DFT results

r2SCAN+rVV10 run on As2Se3 (space group C2/m) finished: calculated smallest direct gap = 0.80 eV [measured: As2Se3 (phase not stated): smallest direct gap 2.2 eV (single crystal, optical absorption and photoconduction)]
HSE06 run on langasite-type Ga5La3O14Sn finished: calculated smallest direct gap = 5.27 eV [measured: band gap 4.6 eV (langasite family)]
HSE06 run on Hf3O8Sn (space group #3) finished: calculated smallest direct gap = 5.70 eV
HSE06 run on CdTe2Zn (space group #12) finished: calculated smallest direct gap = 0.78 eV, calculated band gap in the presence of spin-orbit coupling = 0.00 eV
HSE06 run on BaP8 (space group #2) finished: calculated smallest direct gap = 1.76 eV, calculated band gap in the presence of spin-orbit coupling = 1.38 eV
HSE06 run on CaO6PdTe (space group #163) finished: calculated smallest direct gap = 3.60 eV
HSE06 run on Ag(C4H6N2S)(NO3) (space group #4) finished: calculated smallest direct gap = 3.87 eV, calculated band gap in the presence of spin-orbit coupling = 3.81 eV
HSE06 run on pyrochlore Gd2O7Ru2 finished: calculated smallest direct gap = 1.77 eV, calculated band gap in the presence of spin-orbit coupling = 1.56 eV
HSE06 run on Tl2GeF6 (space group Fm-3m) finished: calculated smallest direct gap = 6.03 eV, calculated band gap in the presence of spin-orbit coupling = 5.83 eV
HSE06 run on PbFCl-type FLaS finished: calculated smallest direct gap = 2.41 eV [measured: band gap 2.8 eV (optical absorption edge)]
HSE06 run on HgC3N2H6Cl2 (space group #70) finished: calculated smallest direct gap = 3.78 eV, calculated band gap in the presence of spin-orbit coupling = 3.73 eV
r2SCAN run on BeTe (space group F-43m) finished: calculated smallest direct gap = 4.04 eV [measured: smallest direct gap 4.1 eV (298 K)]
HSE06 run on GeHfO4 (space group #141) finished: calculated smallest direct gap = 6.26 eV, calculated band gap in the presence of spin-orbit coupling = 6.26 eV
HSE06 run on CuHfNaSe3 (space group #62) finished: calculated smallest direct gap = 1.10 eV, calculated band gap in the presence of spin-orbit coupling = 1.07 eV [measured: CuHfNaSe3 (P21/m): band gap 1.3 eV (powder, diffuse reflectance)]
HSE06 run on Cd2Se3Zn (space group #9) finished: calculated smallest direct gap = 1.75 eV, calculated band gap in the presence of spin-orbit coupling = 1.62 eV [measured: Cd2Se3Zn (alloy, P63mc): band gap 1.99 eV (295 K, photoluminescence)]
HSE06 run on HfMoO5 (space group #15) finished: calculated smallest direct gap = 3.73 eV, calculated band gap in the presence of spin-orbit coupling = 3.66 eV, mass density = 4.89 g/cm³, formation energy with respect to competing phases = 88 meV atom⁻¹